Benchmark for Ce6Mg23P (Fm-3m)

Volume
- calculated, DFT-r2SCAN: 25.62 Å³/atom
- lab: 25.68 Å³/atom (298 K, diffraction)